Simulation summary

Task: estimate the optB88-vdW//rev-vdW-DF2 result for the (1 0 2) facet of RhSi (rhodium silicide) (Pnma, orthorhombic) (outer planes as cut: Si/Rh/Rh/Si at depths of 0.0/0.6/1.1/1.7 Å, axes: 5.6 × 3.1 × 6.4 Å) (remark: not checked against measurements).
Answer: vacuum work function 4.97 eV

Q: What does RPBE give for Cu(111) with 0.25 ML of adsorbed O (remark: the added element's arrangement is assumed)?
A: The vacuum work function is 5.54 eV.

Q: What does RPBE give for Cu-alloyed Ta(110), with a top-layer Cu fraction of 0.25 (remark: the added element's arrangement is assumed)?
A: The vacuum work function is 4.19 eV.

Q: What does RPBE//rev-vdW-DF2 give for the (0 2 1) facet of ZrSi$_2$ (zirconium silicide) (Cmcm, orthorhombic) (outer planes as cut: Si/Si/Si/Zr at depths of 0.0/0.9/1.3/2.0 Å, axes: 3.7 × 14.8 × 3.7 Å) (remark: not checked against measurements; the surface reconstructs far from this termination)?
A: The vacuum work function is 4.42 eV.
Experimentally, ZrSi2 (Cmcm) has a work function of 3.8 eV (298 K).

Q: What does DFT (PBEsol) give for the (5 4 $\bar{1}$) face of intermetallic RuAl (Pm$\bar{3}$m, cubic) (unreconstructed, vicinal to (110)) (remark: not checked against measurements)?
A: The vacuum work function is 4.74 eV.

Task: estimate the r2SCAN+rVV10//rev-vdW-DF2 result for the (1 1 1) facet of IrSi (iridium silicide) (Pnma, orthorhombic) (outer planes as cut: Si/Ir/Si2/Ir at depths of 0.0/0.2/0.3/0.5 Å, axes: 5.6 × 3.3 × 6.3 Å) (remark: not checked against measurements).
Answer: vacuum work function 4.75 eV
When IrSi (Pnma) is measured, the work function is 5.08 eV (photoemission in UHV).

Task: estimate the rev-vdW-DF2 result for the (1 1 1) facet of Rh$_2$Si (rhodium silicide) (Pnma, orthorhombic) (outer planes as cut: Si/Rh/Rh/Si at depths of 0.0/0.1/0.3/0.4 Å, axes: 5.5 × 3.9 × 7.4 Å) (remark: not checked against measurements).
Answer: vacuum work function 4.88 eV

Q: What does optB88-vdW//rev-vdW-DF2 give for the (0 1 0) facet of Ni$_2$Si (nickel silicide) (Pnma, orthorhombic) (axes: 5.0 × 3.7 × 7.0 Å) (remark: not checked against measurements)?
A: The vacuum work function is 5.15 eV.
Experimentally, Ni2Si (Pnma) has a work function of 4.94 eV.